Computed values

Within HSE, W$_{2}$Nb (C2/m, No. 12) (remark: without LO-TO splitting) is found to have a highest-frequency Γ mode without LO–TO splitting of 266 cm^-1.

hafnium diantimonide (HfSb$_{2}$) (I4/mcm, No. 140) was studied in r²SCAN (remark: without LO-TO splitting), where its highest-frequency Γ mode without LO–TO splitting equals 196 cm^-1.

Cu$_{2}$AgAu$_{3}$ (P4/mmm, No. 123) was studied in GGA-PBEsol (remark: without LO-TO splitting), where its highest-frequency Γ mode without LO–TO splitting equals 202 cm^-1.

Within PET-MAD-S 1.6 (machine-learned potential), PdHf (Cmcm, No. 63) (remark: without LO-TO splitting) is found to have a highest-frequency Γ mode without LO–TO splitting of 182 cm^-1.

BeO2 (Pa-3) was studied in SevenNet-0 (machine-learned potential) (remark: without LO-TO splitting), where its highest-frequency Γ mode without LO–TO splitting equals 805 cm^-1.

CoFeMn$_{2}$Y$_{2}$Ge$_{4}$ (C222, No. 21) was studied in r²SCAN (remark: without LO-TO splitting), where its highest-frequency Γ mode without LO–TO splitting equals 276 cm^-1.

HgHBr (P1, No. 1) (in the HgHI lattice) was studied in HSE06+D3(BJ) (remark: without LO-TO splitting), where its highest-frequency Γ mode without LO–TO splitting equals 4334 cm^-1.

Within MACE-MPA-0 (machine-learned potential), LiYO$_{2}$ (P6$_{3}$/mmc, No. 194) (remark: without LO-TO splitting) is found to have a highest-frequency Γ mode without LO–TO splitting of 859 cm^-1.

Within HSE12+SOC, GaPtCa$_{2}$N (P4/mmm, No. 123) (remark: without LO-TO splitting) is found to have a highest-frequency Γ mode without LO–TO splitting of 666 cm^-1.

Within GGA-PBEsol, PtBi$_{2}$ (Fm$\bar{3}$m, No. 225) (remark: without LO-TO splitting) is found to have a highest-frequency Γ mode without LO–TO splitting of 106 cm^-1.

K$_{2}$H$_{2}$S (C2/c, No. 15) was studied in HSE (remark: without LO-TO splitting), where its highest-frequency Γ mode without LO–TO splitting equals 4266 cm^-1.

IrNiCo$_{2}$Zr$_{2}$ (C2/m, No. 12) was studied in HSE (remark: without LO-TO splitting), where its highest-frequency Γ mode without LO–TO splitting equals 324 cm^-1.

Within GGA-PBEsol, NiPt$_{2}$Ru$_{3}$ (P4/mmm, No. 123) (-0.75% equibiaxial strain in (100)) (remark: without LO-TO splitting) is found to have a highest-frequency Γ mode without LO–TO splitting of 259 cm^-1.

Within PET-OMat-S (machine-learned potential), Ni$_{3}$CoFe$_{2}$ (P2/m, No. 10) (remark: without LO-TO splitting) is found to have a highest-frequency Γ mode without LO–TO splitting of 282 cm^-1.

Within rVV10, AgAuS (P21/m) (+1% biaxial strain in the (100) plane) (remark: without LO-TO splitting) is found to have a highest-frequency Γ mode without LO–TO splitting of 292 cm^-1.

Cs2Sb2SeTe3 (P1) was studied in MACE-MPA-0 (machine-learned potential) (remark: without LO-TO splitting), where its highest-frequency Γ mode without LO–TO splitting equals 205 cm^-1.

Sn$_{2}$YLi (I4/mmm, No. 139) was studied in r²SCAN (remark: without LO-TO splitting), where its highest-frequency Γ mode without LO–TO splitting equals 265 cm^-1.

Within GGA-PBEsol, Nb$_{4}$Ta$_{3}$ (I4/mmm, No. 139) (+1.5% biaxial (110) strain at constant perpendicular cell length) (remark: without LO-TO splitting) is found to have a highest-frequency Γ mode without LO–TO splitting of 195 cm^-1.

Within Stillinger-Weber (force field), ordered Cd$_{0.6}$Hg$_{0.4}$S$_{0.2}$Se$_{0.8}$ (R3m, No. 160) (remark: without LO-TO splitting) is found to have a highest-frequency Γ mode without LO–TO splitting of 357 cm^-1.

When unstrained CoSi (B20 cubic, P213) is measured, the highest zone-centre phonon is 423.4 cm⁻¹ (single crystal, 40 K, inelastic neutron scattering). Within r²SCAN, CsCl-type cobalt monosilicide (Pm$\bar{3}$m, No. 221) (sheared by +4.5% between the [001] and [110] axes) (remark: without LO-TO splitting) is found to have a highest-frequency Γ mode without LO–TO splitting of 339 cm^-1.

tungsten digermanide (WGe$_{2}$) (I4/mmm, No. 139) (uniaxial strain ε = +0.75% along [100]) was studied in HSE (remark: without LO-TO splitting), where its highest-frequency Γ mode without LO–TO splitting equals 283 cm^-1.

anduoite (ruthenium diarsenide) was studied in GGA-PBEsol (remark: without LO-TO splitting), where its highest-frequency Γ mode without LO–TO splitting equals 306 cm^-1.

In$_{2}$AuNi (R3m, No. 160) was studied in PET-OMat-S (machine-learned potential) (remark: without LO-TO splitting), where its highest-frequency Γ mode without LO–TO splitting equals 211 cm^-1.

Nb$_{4}$N$_{2}$PAs (P$\bar{6}$m2, No. 187) was studied in GGA-PBEsol (remark: without LO-TO splitting), where its highest-frequency Γ mode without LO–TO splitting equals 530 cm^-1.

Within GGA-PBEsol, Ga$_{2}$IrSc (Cmcm, No. 63) (uniaxial strain ε = -1.5% along [010]) (remark: without LO-TO splitting) is found to have a highest-frequency Γ mode without LO–TO splitting of 240 cm^-1.

Within GGA-PBEsol, Zn$_{2}$CaSi$_{2}$ (I4/mmm, No. 139) (remark: without LO-TO splitting) is found to have a highest-frequency Γ mode without LO–TO splitting of 460 cm^-1.

Within PET-OMat-S+D3(BJ) (machine-learned potential), InBiSe$_{3}$ (R3m, No. 160) (at a pressure of 3 GPa) (remark: without LO-TO splitting) is found to have a highest-frequency Γ mode without LO–TO splitting of 200 cm^-1.

ZnPdZr$_{4}$ (P4/mmm, No. 123) was studied in PET-OMat-S (machine-learned potential) (remark: without LO-TO splitting), where its highest-frequency Γ mode without LO–TO splitting equals 203 cm^-1.

Within GGA-PBEsol, GaZn$_{2}$Ti (P4/mmm, No. 123) (remark: without LO-TO splitting) is found to have a highest-frequency Γ mode without LO–TO splitting of 282 cm^-1.

Cd4SnSe5 (I4/mmm) was studied in MACE-MPA-0 (machine-learned potential) (remark: without LO-TO splitting), where its highest-frequency Γ mode without LO–TO splitting equals 141 cm^-1.

Within GFN1-xTB (tight binding), Al2PAs (R3m) (remark: without LO-TO splitting) is found to have a highest-frequency Γ mode without LO–TO splitting of 393 cm^-1.

PtMg (P4/mmm, No. 123) was studied in HSE (remark: without LO-TO splitting), where its highest-frequency Γ mode without LO–TO splitting equals 269 cm^-1.